Tl5HgVO6 (P-31c) by PBE+U => net magnetic moment 0.00 μB per atom
Cu3Au-type Ni3Mn by LDA => net magnetic moment 1.00 μB per atom [experimental value: saturation moment per atom = 1.02 μB (atomically ordered)]
D03 Fe3Ga (Fm-3m), spins alternating (110) planes by TPSS => net magnetic moment 0.00 μB per atom
KTiZr2O6 (Amm2) by PBEsol => net magnetic moment 0.10 μB per atom
Sb2TaVO8 (P-1) by r2SCAN => net magnetic moment 0.00 μB per atom
La2CrFeO6 (P4/mmm) by PBE (remark: not the ground state) => net magnetic moment 0.60 μB per atom
MnPtNi2 (Pmm2), ε_biax = -1.6% in the (010) plane by PBE => net magnetic moment 1.21 μB per atom
CaMnS3 (P63mc), on the lattice of SrMnS3 by r2SCAN => net magnetic moment 0.60 μB per atom
Hf2TiMoSi2 (P2_1/m), ε_biax = +2.4% in the (010) plane by PBE => net magnetic moment 0.00 μB per atom
CrTaO4 (I41md) by HSE06 => net magnetic moment 0.50 μB per atom
Li2FeO3 (C2/m) by vdW-DF => net magnetic moment 0.33 μB per atom
HfTiFe2H2 (Amm2), ε_biax = -0.8% in the (001) plane by PBE (remark: doubtful) => net magnetic moment 0.08 μB per atom
Fe2SbTe (P-6m2), uniaxial strain ∥ [0001]: +1.6% by r2SCAN => net magnetic moment 0.90 μB per atom
VAu4 (I4/m), ε_biax = -2.4% in the (110) plane by PBE => net magnetic moment 0.39 μB per atom [experimental value: unstrained VAu4 (Ni4Mo type, I4/m): saturation moment per atom = 0.184 μB]
Ti2Mn6AgO13 (R-3) by PBE+U => net magnetic moment 1.14 μB per atom
FeWS3Se (P3m1), at 1.5 GPa by LDA => net magnetic moment 0.27 μB per atom
CaCoCO4 (Ccc2) by r2SCAN => net magnetic moment 0.00 μB per atom
RbKMnF4 (I4mm), ε_biax = +3% in the (100) plane by PBE => net magnetic moment 0.71 μB per atom
KLaRu2Se6 (P4/mmm) by PBE (remark: doubtful) => net magnetic moment 0.24 μB per atom
Zr2V3N5 (R-3m), uniaxial strain ∥ [0001]: -0.75% by PBE => net magnetic moment 0.01 μB per atom
ordered FeS0.5Se0.5 (P2_1/m), uniaxial strain ∥ [100]: -3% by PBEsol => net magnetic moment 0.01 μB per atom
CrVO4-type PVO4, spins antiparallel between neighbouring (001) planes by LAK => net magnetic moment 0.00 μB per atom
KRbCr2O3 (R-3m), external pressure of 3 GPa by LDA => net magnetic moment 0.92 μB per atom
Mn2Pt2GaBi (R3m), spins antiparallel between neighbouring (10-10) planes by PBEsol => net magnetic moment 0.00 μB per atom
calcite-type VBO3 (R-3c), -1% biaxial strain in the (0001) plane by PBE => net magnetic moment 0.40 μB per atom [experimental value: unstrained VBO3 (R-3c): net moment = 0.362 μB/atom (from static magnetisation)]
RuIrCo (Imm2), uniaxial strain ∥ [001]: -0.8% by PBE => net magnetic moment 0.27 μB per atom
Sr2ZrRuO6 (P4/mcc) by MS2 => net magnetic moment 0.20 μB per atom
Fe3Ag2Co3Ga2 (P4mm) by RPBE => net magnetic moment 1.29 μB per atom
RhPt2Pd2Au3 (P2/m), ε_biax = -3% in the (001) plane by PBE (remark: doubtful) => net magnetic moment 0.00 μB per atom
MnTe (I-4m2), at 3 GPa by PBEsol => net magnetic moment 0.00 μB per atom
VNbS4, nanosheet, in-plane strain: +1%, biaxial by PBEsol => net magnetic moment 0.10 μB per atom
Mn2Ir3Au3 (P-4m2), lattice parameters set to Mn2Co3Au3 values by PBEsol => net magnetic moment 0.90 μB per atom